{"compound": "N3O5F", "space_group": "P1, no. 1", "method": "hybrid DFT (HSE06)", "calculated least direct gap [eV]": 4.09}
{"compound": "AgBaO2", "space_group": "P4/mmm, no. 123", "method": "r2SCAN+rVV10, for the best-conducting or the mean polarisation", "photon energy at which transitions between bands give an ε2 of 1 for the best-conducting or the mean polarisation [eV]": 1.51, "energy of the lowest plasmon for the best-conducting or the mean polarisation [eV]": 2.36}
{"compound": "Th2N2S", "space_group": "P-3m1, no. 164", "method": "hybrid DFT (HSE06)", "magnetic moment [μB/atom]": 0.0}
{"compound": "Cu3Al", "space_group": "P63/mmc, no. 194", "method": "DFT (r2SCAN)", "density [g/cm³]": 7.50, "cohesive energy [eV/atom]": 4.02, "states at Fermi level [per eV per atom]": 0.301}
{"compound": "LiSnSb", "space_group": "F-43m, no. 216", "method": "DFT (LDA)", "calculated band gap [eV]": 0.0}
{"compound": "LiAs3O4Cl2", "space_group": "P21, no. 4", "method": "r2SCAN+rVV10", "density [g/cm³]": 3.75, "energy above competing phases [meV/atom]": 38, "cohesive energy [eV/atom]": 3.86}
{"compound": "Ba2SnTeO6", "space_group": "Fm-3m, no. 225", "method": "hybrid DFT (HSE06)", "calculated band gap [eV]": 1.4}
{"compound": "ThZr(CN2)N2", "space_group": "Pm, no. 6", "method": "hybrid DFT (HSE06)", "calculated band gap [eV]": 3.5}
{"compound": "MgGa2Br8", "space_group": "P-3m1, no. 164", "method": "r2SCAN+rVV10", "formation energy [eV/atom]": -1.1}
{"compound": "rutile VO2", "method": "r2SCAN+rVV10", "largest atomic moment [μB]": 0.88, "magnetisation [T]": 0.40, "size of the spin polarisation at Fermi level [%]": 100, "lead of parallel spins over the best other order [meV per magnetic atom]": 76}
{"compound": "RbAu2", "space_group": "P6/mmm, no. 191", "method": "r2SCAN+rVV10", "density [g/cm³]": 9.04, "energy above competing phases [meV/atom]": 103, "cohesive energy [eV/atom]": 2.98, "states at Fermi level [per eV per atom]": 0.21}
{"compound": "A15 Nb3Ga", "measured": "volume = 17.21 Å³/atom (diffraction)", "method": "DFT (r2SCAN)", "volume [Å³/atom]": 17}